| Formula | Symmetry | System | lab value | Method | Volume per atom [Å³/atom] |
|---|---|---|---|---|---|
| ordered Ti0.5Zr0.5O2 | Cmmm | - | - | DFT-PBE | 11.9 |
| TaW2 | Fmmm | +0.75% uniaxial strain along [010] | - | EAM (force field) | 16.5 |
| Al2CS | R3m | - | - | optB86b-vdW | 15.5 |
| Pb2TiNbO6 | P4/mmm | at 10 GPa | - | PET-OMAD-S (machine-learned potential) | 12.0 |
| BiRuAl2O6 | R3 | - | - | DFT-PBEsol | 10.4 |
| TaWN2 | P-3m1 | - | - | MACE-MPA-0 (machine-learned potential) | 10.4 |
| Ni3Ag3Sn2 | Pm | +3% biaxial strain in the (001) plane | - | DFT (LDA) | 15.4 |
| ordered Sc0.75Al0.25N | R-3m | - | - | DFT-PBE | 10.7 |
| K2TeCl3I3 | R3m | - | - | PET-OMat-S (machine-learned potential) | 41.0 |
| defect chalcopyrite ZnGa2S4 | - | -1% biaxial strain in the (001) plane | - | DFT-PBEsol | 20.4 |
| wurtzite AlAs | P63mc | - | AlAs (F-43m): volume 22.67 Å³/atom (diffraction) | PBE+D4 | 22.8 |
| ordered Ga0.25Al0.75N | P-43m | - | - | LAK | 10.8 |
| ordered CuS0.5Se0.5 | P3m1 | at 20 GPa | - | DFT-PBEsol | 15.3 |
| CaHfNi4Si4 | C2/m | +2% uniaxial strain along [100] | - | PET-OMat-S (machine-learned potential) | 14.4 |
| rock-salt YBi | Fm-3m | - | - | DFT-PBE | 32.2 |
| ordered Mg0.25Zn0.75O | P3m1 | - | - | DFT-PBEsol | 11.9 |